SCAN predicts that CaTiSiO5 in C2/c has a volume of 11 Å³/atom. Experimentally, CaTiSiO5 (C2/c) has a volume of 11.49 Å³/atom (diffraction).
HSEsol gives double perovskite Ca2AlTaO6 a volume of 11 Å³/atom.
r2SCAN0 gives LBO (LBO) a volume of 9 Å³/atom. In the lab, it shows a volume of 8.95 Å³/atom (223 K, diffraction).
revPBE+D3 predicts that NaInSe2 in R-3m has a volume of 23 Å³/atom. Measurements on it find a volume of 23.79 Å³/atom (diffraction).
HSE06 predicts that Rb2CO3 (dirubidium carbonate) in P21/c has a volume of 19 Å³/atom. When Rb2CO3 (P21/c) is measured, the volume is 17.98 Å³/atom (diffraction).
optB86b-vdW gives IrAs3 in Im-3 a volume of 19 Å³/atom. In the lab, IrAs3 (Im-3) shows a volume of 18.97 Å³/atom (diffraction).
LAK gives CsOH (caesium hydroxide) in Cmc21 a volume of 19 Å³/atom.
LDA gives brannerite-type magnesium metavanadate a volume of 10 Å³/atom. When it is measured, the volume is 11.28 Å³/atom (diffraction).
OFR2 predicts that Ta5Ge3 in I4/mcm has a volume of 16 Å³/atom.
BEEF-vdW gives Magnéli phase V5O9 a volume of 10 Å³/atom. In experiments on it, the volume is 10.09 Å³/atom (diffraction).
r2SCAN+rVV10 gives Tm2ZnS4 in Pnma a volume of 23 Å³/atom. Measurements on it find a volume of 23.21 Å³/atom (diffraction).
PBE predicts that YAG (yttrium aluminium garnet) in Ia-3d has a volume of 11 Å³/atom. Experimentally, Y3Al5O12 (Ia-3d) has a volume of 10.77 Å³/atom (293 K, diffraction).
r2SCAN0 predicts that La3Ni in Pnma has a volume of 32 Å³/atom.
MACE-MPA-0 (a learned potential that was trained on PBE), at its own relaxed structure and not DFT's gives Ni2MnIn in Fm-3m a volume of 14 Å³/atom. Measurements on it find a volume of 14.01 Å³/atom (diffraction).
RPBE gives GdSi (gadolinium monosilicide) in Pnma a volume of 23 Å³/atom. Experiment gives it a volume of 22.12 Å³/atom (diffraction).
PBE gives Cs2Hg3I8 in Cm (remark: it relaxed far from the starting structure) a volume of 53 Å³/atom. As measured, it has a volume of 45.23 Å³/atom (294 K, diffraction).